According to PET-OMat-S (machine-learned potential), In2AsN (P4/mmm, No. 123) (P = 2 GPa) (remark: without LO-TO splitting) has a highest zone-center phonon of 245 cm⁻¹.
According to MACE-MPA-0+D3(BJ) (machine-learned potential), CdI2-type silicon disulfide (P-3m1, No. 164) has a volume of 18 Å³ per atom. As measured, SiS2 (I-42d) has a volume of 21.34 Å³/atom (diffraction).
According to optPBE-vdW, GaInNSb (Pmn21, No. 31) has a calculated band gap of 0.0 eV.
At the HSE06 level, ZnCu2GeTe4 (I-42m, No. 121) shows a volume of 28 Å³ per atom.
According to HSE06, NaNbO2 (R3m) has a calculated band gap of 2.3 eV.
According to HSE03, Ba3Ca (I4/mmm) (on the lattice of Ba3Sr) has a density of states within about 0.2 eV of the Fermi level of 1.513 states/eV per atom and a mean Fermi velocity of 2.017 10⁵ m/s.
At the r2SCAN level, BaSiN2 (I-42d, No. 122) shows a formation energy of -1.3 eV per atom.
At the LDA level, IrNaSe2 (R3m, No. 160) shows a calculated smallest direct gap of 0.575 eV.
At the r2SCAN level, AlScY2N4 (R3m, No. 160) shows a formation energy of -1.8 eV per atom.
According to r2SCAN0, CsLi2Cl3 (Immm, No. 71) (using the Li2TlCl3 cell parameters) has a calculated band gap of 7.8 eV.
According to PET-OMAD-S (machine-learned potential), ZnAgY (P-6m2, No. 187) has a formation energy of -0.3 eV per atom.
According to PBEsol, AlGa2InAs4 (I-4, No. 82) has a shear modulus (Hill average) of 37.09 GPa, a Young's modulus (Hill average) of 93.80 GPa, an elastic constant C11 of 100.7 GPa, an elastic constant C12 of 49.55 GPa and an elastic constant C13 of 49.49 GPa.